Formula	Space group	System	Functional	Remark	Result	experimental value
α-molybdenum ditelluride	-	+1.5% uniaxial strain along [11-20], other dimensions held	LDA	-	energy relative to the unstrained cell 2.267 meV/atom; uniaxial stress, positive in tension 1.957 GPa	-
tetrataenite (NiFe)	-	-	LDA	-	elastic constant C11 436.7 GPa; elastic constant C12 77.91 GPa; elastic constant C13 203.4 GPa; elastic constant C33 385.9 GPa; elastic constant C44 171.8 GPa; Poisson's ratio (Hill average) 0.294	-
Hf6S10TeSe	-	2D form, +3% biaxial strain in its plane	HSE06	-	electron affinity 4.68 eV	-
WMoO6	P4/mmm	-	PBE	doubtful	density of states within about 0.2 eV of the Fermi level 0.103 states/eV per atom	-
RbLiAu2	P4/mmm	-	PET-MAD-S 1.6 (machine-learned potential)	-	bulk modulus 29 GPa	-
Ti3Ta2Nb2N7	R3m	at 12 GPa	PBE	-	change in volume -3.660 %	-
Zn8S5Se3	P3m1	+2% biaxial strain in the (0001) plane, other dimensions held	PBEsol	-	mean electron effective mass 0.13 electron masses	-
Pb5SSe4	Immm	+3.6% uniaxial strain along [001], other dimensions held	PBE	-	hole mass (harmonic mean over directions) 0.154 m_e; energy relative to the unstrained cell 9.117 meV/atom; uniaxial stress, positive in tension 2.691 GPa	-
matlockite-type BaFBr	P4/nmm	-2.4% uniaxial strain along [110]	PET-OMat-S (machine-learned potential)	-	energy relative to the unstrained cell 2.360 meV/atom; uniaxial stress, positive in tension -1.186 GPa	-
Ca2TiSnO6	I4/m	-	SCAN	-	mean electron effective mass 0.80 electron masses	-
Ge4Si	Imma	-0.75% biaxial strain in the (010) plane	PBEsol	-	volume 22.1 Å³ per atom	-
HfZrS3Se	P3m1	+1.2% biaxial strain in the (0001) plane	HSE06@PBE	-	computed smallest direct gap 2.333 eV	-
W2Mo2S3Se5	P3m1	-1% biaxial strain in the (0001) plane	PBE+D3(BJ)	-	computed smallest direct gap 1.225 eV	-
Al5BN6	R3	-	PBEsol	-	hole mass (harmonic mean over directions) 0.679 m_e	-
YInN2	P4/mmm	-	r2SCAN	-	density of states at the Fermi level 0.006 states/eV per atom	-
Ga4Al3N4As3	Cm	-	MACE-MPA-0 (machine-learned potential)	doubtful: it relaxed to a cell whose proportions differ from the given one's by over 8%	volume 15.4 Å³ per atom	-
BaSrHf2O6	P4/mmm	+1% biaxial strain in the (001) plane	PBE	-	strain normal to the (001) plane -0.444 %	-
HfZrPtSe6	P3m1	-	AM05	-	computed band gap 0.00 eV	-
MoSSe	P-3m1	+1.5% uniaxial strain along [0001]	PBE+D3(BJ)	-	energy relative to the unstrained cell 0.583 meV/atom; uniaxial stress, positive in tension 0.840 GPa	-
AgCuAl	P3m1	-	PBEsol	-	lattice constant a 2.810 Å; lattice constant c 6.408 Å; density 7.518 g/cm³; mean distance to the nearest neighbour 2.604 Å	-
Mn4Te3Se	R-3m	-	PBEsol	doubtful: the gap is so narrow that the bands may be inverted	hole mass (harmonic mean over directions) 0.260 m_e	-
orthorhombic MgSiN2	Pna21	+1% biaxial strain in the (010) plane	HSE06@PBE	-	computed smallest direct gap 5.634 eV	MgSiN2 (Pna21): smallest direct gap 6.35 eV (film, optical transmittance)
CoNi2Cu3	Pmmm	-1% uniaxial strain along [010]	EAM (force field)	-	volume 11.4 Å³ per atom	-
Al5Ga3Te4Se4	-	2D form, +0.8% biaxial strain in its plane	HSE06@PBE	-	computed band gap 2.00 eV	-
SiGe7	P-43m	+0.8% biaxial strain in the (111) plane	PBEsol	-	computed band gap 0.00 eV	-
tungsten digermanide	I4/mmm	-	CHGNet 0.3.0 (machine-learned potential)	-	lowest optical phonon at the zone centre (negative if imaginary) 90.94 cm⁻¹	-
TaWSi2	P4/mmm	-	PBE	-	density 10.62 g/cm³; mean distance to the nearest neighbour 2.539 Å; lattice constant a 3.600 Å; lattice constant c 5.077 Å; mean distance from the Si site to its 6 nearest neighbours 2.543 Å	-
MoCoAl10	R-3	-	PET-OMat-S (machine-learned potential)	-	volume 15.1 Å³ per atom	-
Y3TiO6	P-62m	-	r2SCAN	-	lattice constant a 6.829 Å; lattice constant c 4.236 Å; density 3.985 g/cm³; mean distance to the nearest neighbour 2.063 Å	-
Li2TiMoO6	P4/mmm	at 20 GPa	PET-MAD-S 1.6 (machine-learned potential)	-	volume 10.3 Å³ per atom	-
BaSr2Ti3O9	P-3m1	+2% biaxial strain in the (11-20) plane	HSE06	-	computed band gap 3.15 eV	-
TiSn2S6	P-3m1	-	PET-OMat-S+D3(BJ) (machine-learned potential)	without LO-TO splitting	highest zone-center phonon frequency 371 cm⁻¹	-